First-principles data

- trigonal Cr$_2$FeIr$_9$ (P$\bar{3}$m1, trigonal): GGA-PBEsol cell volume per atom 13.4 Å³/atom
- Y6MoO12 (R-3): GGA-PBEsol cell volume per atom 13.2 Å³/atom
- tetragonal Zr$_4$PtAg (P4/mmm, tetragonal): r²SCAN cell volume per atom 20.7 Å³/atom
- orthorhombic GeSi$_2$ (Imma, orthorhombic), at a pressure of 2 GPa: GFN1-xTB (tight binding) cell volume per atom 22.2 Å³/atom
- tetragonal Mo$_2$IrSi$_3$ (P4/mmm, tetragonal): AM05 cell volume per atom 13.4 Å³/atom
- Rh2Ni3 (Immm): HSE03 (remark: doubtful: the cell isn't fully relaxed) cell volume per atom 12.5 Å³/atom
- HfTiPd4Al2 (P-6m2): GGA-PBEsol cell volume per atom 16.1 Å³/atom
- Be3HgS2Se2 (Fmm2): r2SCAN+D3(BJ) cell volume per atom 18.0 Å³/atom
- triclinic NaAgHgGeSSe$_3$ (P1, triclinic), under biaxial strain of +2% in the (010) plane: PET-OMat-S (machine-learned potential) cell volume per atom 28.0 Å³/atom
- monoclinic SrTaP$_2$O$_8$ (C2/m, monoclinic): HSE cell volume per atom 13.8 Å³/atom
- rhombohedral KIBr$_2$ (R$\bar{3}$m, rhombohedral): SCAN cell volume per atom 36.1 Å³/atom
- monoclinic InSn$_2$Te$_3$ (C2/m, monoclinic): PET-OMat-S (machine-learned potential) cell volume per atom 32.3 Å³/atom
- CdHgO2 (P4/mmm): PET-OMAD-S (machine-learned potential) cell volume per atom 13.5 Å³/atom; vs measured: CdHgO2 (C2/m): volume = 15.04 Å³/atom (diffraction)
- trigonal Ca$_3$Cd$_2$Cu$_2$As$_4$ (P$\bar{3}$m1, trigonal), under biaxial strain of -1.5% in the (11$\bar{2}$0) plane: PET-MAD-S 1.6+D3(BJ) (machine-learned potential) cell volume per atom 20.7 Å³/atom
- trigonal HfSn$_2$O$_6$ (P$\bar{3}$1m, trigonal), uniaxial strain ε = -1.2% along [0001]: r²SCAN cell volume per atom 12.0 Å³/atom
- Mg3AuZn2 (P4/mmm): PET-MAD-S 1.6 (machine-learned potential) cell volume per atom 17.3 Å³/atom